First-principles data

When VAg3O4 (C2/c, no. 15) (-1.5% biaxial strain in the (001) plane) is calculated with DFT-HSE06, the calculated smallest direct gap is 2.480 eV.
We ran RPBE on ZrHfSr2O6 (P4/mcc, no. 124) (+1.5% biaxial strain in the (001) plane, other dimensions held) and found that its calculated smallest direct gap is 3.828 eV.
When SnSi3C4 (Amm2, no. 38) (+1.6% uniaxial strain along [100]) is calculated with HSE06@PBE, the calculated smallest direct gap is 2.153 eV.
We ran DFT (LDA) on CsRbBi2F8 (P2/m) and found that its calculated smallest direct gap is 4.467 eV.
We ran DFT-r2SCAN on a two-dimensional crystal of WSTe (+0.5% biaxial strain in its plane) and found that its calculated smallest direct gap is 1.574 eV.
When Mg4STe3 (P-4m2, no. 115) (+1.5% biaxial strain in the (001) plane) is calculated with HSE06@PBE, the calculated smallest direct gap is 2.901 eV.
Experimentally, In0.5Ga0.5N (alloy, wurtzite, P63mc) has a band gap of 1.75 eV (film, 295 K, optical absorption). When GaInN2 (P3m1, no. 156) is calculated with PBE0, the calculated smallest direct gap is 1.953 eV.
When WMo3O12 (Pm) (+1.2% biaxial strain in the (001) plane) is calculated with B3LYP, the calculated smallest direct gap is 4.108 eV.
We ran PBE0@PBE on NbTaRb2O6 (Pm, no. 6) (on the lattice of K2TaNbO6) and found that its calculated smallest direct gap is 4.697 eV.
We ran MS2 on SnSi3O8 (Immm) and found that its calculated smallest direct gap is 3.773 eV.
When LiBS2 (P3m1, no. 156) (-1% uniaxial strain along [0001]) is calculated with DFT (LDA), the calculated smallest direct gap is 1.333 eV.
When Y2Tl2S3O (Pm, no. 6) (on the lattice of K2Y2S3O) is calculated with DFT-r2SCAN, the calculated smallest direct gap is 2.318 eV.
We ran DFT-HSE06 on cubic PbCsF3 (Pm-3m, no. 221) (-0.75% uniaxial strain along [001]) and found that its calculated smallest direct gap is 3.664 eV.
We ran GW (G0W0@PBE) on Ga2BN3 (R3, no. 146) and found that its calculated smallest direct gap is 3.969 eV.
Experimentally, Ga4PAs3 (alloy, F-43m) has a band gap of 1.72 eV (film, photoluminescence). When Ga4PAs3 (Cm, no. 8) is calculated with GW (G0W0@PBE), the calculated smallest direct gap is 1.227 eV.
We ran HSE06@PBE on Ge3Si3N8 (Imm2, no. 44) (+3% biaxial strain in the (001) plane) and found that its calculated smallest direct gap is 3.152 eV.